Simulation summary

ThNa2Sb2 in P-3m1 by HSE => calculated smallest direct gap 1.60 eV
cubic BiBa2SbO6 by HSE => calculated smallest direct gap 4.06 eV, theoretical density 7.42 g cm⁻³, energy relative to competing phases 9 meV atom⁻¹
CdHgPCl in C2/m by HSE => calculated smallest direct gap 1.28 eV
Ta2SrCs2O7 in P-1 by r²SCAN => calculated smallest direct gap 4.61 eV
Zn2LiBO4 in Pmn21 by HSE => calculated smallest direct gap 4.98 eV
TlCs3F6 in Fm-3m by HSE => calculated smallest direct gap 6.06 eV
BeHI in P212121 by r2SCAN+rVV10 => calculated smallest direct gap 4.29 eV
Zr2OsPtSb2 in P-4m2 by HSE => calculated smallest direct gap 1.95 eV
SnBrCl in P3m1 by r²SCAN => calculated smallest direct gap 2.72 eV
InAcSe2 in R-3m by HSE => calculated smallest direct gap 1.89 eV
ThOS in R-3m by HSE => calculated smallest direct gap 4.09 eV [experiment: ThOS (P4/nmm): band gap = 2.22 eV (single crystal, single-crystal optical absorption)]
SbB2H6Br3 in Cm by r2SCAN+rVV10 => calculated smallest direct gap 2.63 eV
Mn2KSbSe in Cmcm by HSE => calculated smallest direct gap 1.96 eV
AlCsCl4 in I41/a by r2SCAN+rVV10 => calculated smallest direct gap 6.16 eV
GaCa3N3 in Cm by r²SCAN => calculated smallest direct gap 1.39 eV
CdBaSbF in P4/nmm by HSE => calculated smallest direct gap 0.87 eV
Sr7Cl2F12 in P-6 by HSE => calculated smallest direct gap 8.03 eV
wulfenite (PbMoO4) in I41/a by HSE => calculated smallest direct gap 3.76 eV
PtSe2 in P63mc by HSE => calculated smallest direct gap 1.27 eV
Rb3LuP2O8 in P-3 by r²SCAN => calculated smallest direct gap 5.65 eV
InCuSi2As4 in I-4 by HSE => calculated smallest direct gap 1.35 eV, theoretical density 4.96 g cm⁻³, energy relative to competing phases -11 meV atom⁻¹
Ba15Be4O12Te7 in P-3m1 by HSE => calculated smallest direct gap 2.79 eV
CrTlSe2 in P-3m1 by HSE => calculated smallest direct gap 1.68 eV
ZnThPN in P4/nmm by HSE => calculated smallest direct gap 1.10 eV
CuYAsI in P-3m1 by HSE => calculated smallest direct gap 2.13 eV
orthorhombic BiB3O6 by HSE => calculated smallest direct gap 5.46 eV
HgEr4Pb4Se11 in C2/m by HSE (remark: 4f levels left out) => calculated smallest direct gap 2.25 eV
ScTeCl in Pmmn by HSE => calculated smallest direct gap 1.30 eV
InFeZnO4 in R3m by HSE => calculated smallest direct gap 3.02 eV
YSn4O13P3 in P63 by HSE => calculated smallest direct gap 4.38 eV
Na2Sr(CO3)2 in R-3 by HSE => calculated smallest direct gap 6.56 eV
UCuLi3O5 in Cm by r²SCAN => calculated smallest direct gap 0.41 eV